Simulation summary

ZrTiSi2 [Pmn21, no. 31], ε_[100] = +3%, uniaxial; PBE; volume: 16.6 Å³/atom
InBAsBi [R3m, no. 160]; PET-MAD-S 1.6 (machine-learned potential); volume: 24.6 Å³/atom
w-BN [P63mc], -1% biaxial strain in the (10-10) plane; PET-OMAD-S (machine-learned potential); volume: 5.8 Å³/atom [measured: unstrained BN (F-43m): volume = 5.91 Å³/atom (diffraction)]
LiNiO2 [P4/mmm]; PET-OMat-S (machine-learned potential); volume: 8.5 Å³/atom
L10 NiFe, P4/mmm before relaxation; LDA; volume: 10.3 Å³/atom [measured: volume = 11.49 Å³/atom (diffraction)]
NiAs-type MoN, under biaxial strain of +2.25% in the (0001) plane; PBEsol; volume: 10.1 Å³/atom [measured: unstrained MoN (P63mc): volume = 10.01 Å³/atom (diffraction)]
MgZnO2 [P3m1, no. 156], under biaxial strain of +1% in the (11-20) plane; rigid-ion Morse (force field); volume: 11.9 Å³/atom
BaSrNb2O6 [P4/mmm, no. 123]; MACE-MPA-0 (machine-learned potential); volume: 13.9 Å³/atom
In3GaSe3S [P3m1, no. 156]; PET-MAD-S 1.6+D3(BJ) (machine-learned potential); volume: 27.3 Å³/atom
hexagonal perovskite CsMgCl3, under biaxial strain of -0.5% in the (0001) plane; PET-OMat-S+D3(BJ) (machine-learned potential); volume: 27.9 Å³/atom
Ga2NP [Cm, no. 8], ε_[001] = +1%, uniaxial; PBE+D3(BJ); volume: 15.8 Å³/atom
PdCoNi6 [R-3m]; PBEsol; volume: 11.1 Å³/atom